C6H7NO3 (P21/m): calculated and measured properties

### Volume
| source | value | notes |
|---|---|---|
| MACE-MPA-0+D3(BJ) (machine-learned potential) | 10.02 Å³/atom | calculated |
| r2SCAN+rVV10 | 8.89 Å³/atom | calculated |
| PET-OMAD-S+D3(BJ) (machine-learned potential) | 8.954 Å³/atom | calculated |
| HSE06+D3 | 9.38 Å³/atom | calculated |
| r2SCAN+D3(BJ) | 9.049 Å³/atom | calculated |
| rVV10 | 9.05 Å³/atom | calculated |
| lab | 9.54 Å³/atom | 200 K, diffraction |